Computed values

wurtzite MgTe (P63mc), -1.5% uniaxial strain along [11-20] by r2SCAN0 -> average volume per atom 33.1 A^3/atom [expt.: unstrained MgTe (P63mc): volume = 33.00 Å³/atom (diffraction)]
HgZn2S2Se (R3m) by PET-OMAD-S+D3(BJ) (machine-learned potential) -> average volume per atom 21.4 A^3/atom